Computed values

| crystal | symmetry | case | experiment | functional | calculated band gap [eV] |
|---|---|---|---|---|---|
| orthorhombic Cu$_2$AgNi$_2$Pd | Cmmm, No. 65 | - | - | HSE06 | 0.00 |
| orthorhombic GaInCu$_2$Se$_2$S$_2$ | Fmm2, No. 42 | uniaxial strain ∥ [010]: -2.25% | GaInCu2Se2S2 (alloy, I-42d): band gap = 1.56 eV (nanostructure, 295 K, optical absorption) | HSE06 | 1.17 |
| monoclinic MgNaRbO$_2$ | C2/c, No. 15 | - | - | HSE12 | 4.72 |
| tetragonal PbSrCl$_4$ | P4/mmm, No. 123 | - | - | HSE06 | 4.31 |
| Mg3N2 | P63/mmc | -1.5% biaxial strain in the (0001) plane | unstrained Mg3N2 (Ia-3): band gap = 2.8 eV | TPSS | 1.54 |
| CeIrPt | Imma | - | - | LDA | 0.00 |
| cubic ordered Mg$_{0.5}$Zn$_{0.5}$Rh | Fm$\bar{3}$m, No. 225 | in the unit cell of MgRh$_2$Si | - | PBEsol | 0.00 |
| tetragonal CuRuHfSi$_2$ | I$\bar{4}$m2, No. 119 | - | - | r2SCAN+rVV10 | 0.00 |
| rhombohedral ordered Si$_{1.5}$Ge$_{1.5}$N$_4$ | R$\bar{3}$m, No. 166 | in the unit cell of Zr$_3$Si$_3$N$_8$ | - | HSE06 | 2.23 |
| CaNiAlSi2 | I-4m2 | on the lattice of CaPdAlSi2 | - | PBEsol | 0.00 |
| rhombohedral NiPd | R$\bar{3}$m, No. 166 | - | - | HSE06 | 0.00 |
| orthorhombic AlGaB$_2$As$_4$ | Amm2, No. 38 | - | - | WC | 0.55 |
| Ba3Ca3BiSb2H3 | R32 | - | - | r2SCAN | 1.24 |
| GaAl3N2P2 | P3m1 | - | - | HISS | 0.54 |
| rhombohedral Sn$_2$Ge$_3$S$_2$Se$_3$ | R3m, No. 160 | uniaxial strain ∥ [0001]: -0.75% | - | HSEsol | 0.30 |
| trigonal CuInS$_2$ (copper indium sulfide) | P3m1, No. 156 | - | CuInS2 (chalcopyrite): band gap = 1.5 eV (direct, rounded value) | vdW-DF2 | 0.00 |